Computed values

HSEsol gives OsO2 (space group P42/mnm) a spin magnetic moment μS on the osmium atom of 0.83 Bohr magnetons. r²SCAN, corrected for spin-orbit coupling predicts that Hg3Cs2I8 (space group #8) has an E_f of -0.83 eV per atom. revTPSS predicts that wurtzite-derived Zn2PN3 has a theoretical Eg (direct) of 3.19 eV. As measured, Cu2CeSi2 (I4/mmm) has a volume of 16.59 Å³/atom (198 K, diffraction). PBEsol predicts that Cu2CeSi2 (space group #139) has a V/N of 15.8 Å^3/atom. Experiment gives Cs3Sb2Cl9 (orthorhombic beta phase, Pnma) an optical gap of 2.86 eV (UV-vis absorption). DD-r²SCANH with spin-orbit coupling predicts that trigonal Cs3Sb2Cl9 (space group #150) (on the r2SCAN+rVV10 structure) has a theoretical Eg (direct) of 3.76 eV. revPBE+D3 gives Heusler SnVFe2 (remark: in its own antiferromagnetic order) a magnetic moment of 0.00 μ_B/atom. PBE gives celestine (SrSO4) (space group #62) a theoretical energy gap of 5.90 eV. PBE+D3 predicts that filled skutterudite Fe4CaSb12 has a spin magnetic moment μS on the iron atom of 0.56 Bohr magnetons. Experimentally, Ta4Na2O11 (R-3c) has a volume of 11.92 Å³/atom (293 K, diffraction). r²SCAN+rVV10 gives natrotantite (Ta4Na2O11) a V/N of 11.9 Å^3/atom. Experiment gives Nb (Im-3m) a volume of 17.98 Å³/atom (diffraction). r²SCAN, at 300 K with vibrations gives Nb (space group #229) a V/N of 18.1 Å^3/atom. HSE06 predicts that Heusler SnTiPd2 has a V/N of 16.4 Å^3/atom. BEEF-vdW gives ZnYCsSe3 (space group #63) an E_f of -1.46 eV per atom. HSEsol gives anduoite (RuAs2) an E_f of -0.63 eV per atom. Experimentally, CuTlSe2 (I-42d) has a volume of 24.81 Å³/atom (diffraction). r2SCAN predicts that chalcopyrite CuTlSe2 has a V/N of 25.8 Å^3/atom. Experiment gives GaP (F-43m) a zone-centre LO phonon of 402 cm⁻¹ (300 K). PBE+D3 predicts that 3C-GaP has an ω_max(Γ) with LO-TO splitting of 392 1/cm and a LO phonon frequency at Γ of 392 1/cm. Experimentally, CaMgC2O6 (R-3) has a C33 of 115 GPa (Brillouin scattering) and a C44 of 39.1 GPa (Brillouin scattering). r²SCAN0 gives dolomite (CaMgC2O6) a C33 of 121 GPa, a C44 of 44.6 GPa and a C66 of 73.8 GPa. r²SCAN0 gives beta-SrCN2 (on the r2SCAN structure) a theoretical energy gap of 5.23 eV. PBEsol gives SnZrS3 (space group #62) an ω_max(Γ) with LO-TO splitting of 332 1/cm. Experiment gives Mg3B2O6 (Pnnm) a refractive index of 1.6748 (kotoite, orthorhombic, at 589 nm, greatest principal value). r2SCAN gives kotoite (Mg3B2O6) (remark: of the electrons alone, at long wavelengths) a n of 1.66 and a birefringence Δn of 0.0187. optB86b-vdW predicts that TbVO4 (space group I41/amd) (remark: 4f levels left out) has a theoretical energy gap of 2.91 eV. MS2 gives Zn2P2S6 (space group #12) a V/N of 21.1 Å^3/atom. vdW-DF2 predicts that Zn2Ca (space group #74) has an aggregate shear modulus of 15.1 GPa, a polycrystalline Young's modulus E of 39.6 GPa, an isotropic Poisson ratio ν of 0.310, a C11 of 62.9 GPa, a C12 of 33.4 GPa and a C13 of 24.0 GPa. Experimentally, GeO2 (P3121) has a volume of 13.53 Å³/atom (diffraction). HSE06 gives alpha-quartz GeO2 (space group #152) a V/N of 14.1 Å^3/atom. When YbAgGe (P-62m) is measured, the ordered moment is 1.62 μB (for Yb, neutron diffraction). r²SCAN+D4 predicts that YbAgGe (space group P-62m) has a spin magnetic moment μS on the ytterbium atom of 0.36 Bohr magnetons. In the lab, CuInSe2 (I-42d) shows a formation enthalpy of -200 kJ/mol. RPBE gives chalcopyrite CuInSe2 (space group I-42d) an E_f of -0.41 eV per atom. r²SCAN+D3 gives hexagonal MnPtGa (space group P63/mmc) an E_f of -0.66 eV per atom. When InSb (F-43m) is measured, the bulk modulus is 47 GPa (zincblende). BLYP gives zinc blende InSb a bulk modulus K of 29 GPa. r²SCAN0 gives rock salt EuSe (space group #225) a theoretical Eg (direct) of 2.66 eV. rev-vdW-DF2 predicts that A15 V3Ge (space group Pm-3n) has a magnetic moment of 0.00 μ_B/atom. When TiC (Fm-3m) is measured, a = 4.32 Å. rev-vdW-DF2 gives rock salt TiC an a-axis lattice constant of 4.317 Å. In experiments on Ti6K2O13 (C2/m), the volume is 12.73 Å³/atom (diffraction). revPBE+D3 gives jeppeite (Ti6K2O13) a V/N of 12.8 Å^3/atom. BLYP gives bismuthinite (Bi2S3) (space group #62) (remark: it relaxed far from the starting structure; the highest of several in any direction) a LO phonon frequency at Γ of 285 1/cm.